HSE06@PBE predicts that monoclinic Zn3S2Se [Cc, No. 9] (under uniaxial strain of -2.4% in the [100] direction, other dimensions fixed) has a computed energy band gap of 3.26 eV. DFT (PBEsol) gives rhombohedral ordered Hf0.5Zr0.5C [R-3m, No. 166] (-3.6% (0001) biaxial strain, out-of-plane dimension fixed) a computed energy band gap of 0.00 eV. r²SCAN+D3(BJ) gives ilmenite-type CaSnO3 (3 GPa) a computed energy band gap of 3.89 eV. Measurements on CaSnO3 (R-3) at ambient pressure find a band gap of 4.4 eV (powder, optical absorption). LAK predicts that tetragonal ordered InP0.5As0.5 [P-4m2, No. 115] has a computed energy band gap of 0.76 eV. HSE06 hybrid DFT gives a sheet of Hg2Ga2SSe3 a computed energy band gap of 0.00 eV. PBEsol0 gives wurtzite GaAs (+2.4% isotropic strain within the (0001) plane) a computed energy band gap of 1.37 eV. Measurements on unstrained GaAs (sphalerite, F-43m) find a band gap of 1.42 eV (298 K). DFT (PBE) predicts that trigonal PbSi5 [P3m1, No. 156] has a computed energy band gap of 0.00 eV. r2SCAN meta-GGA predicts that HfTiW2Mo2 [Imm2] has a computed energy band gap of 0.00 eV.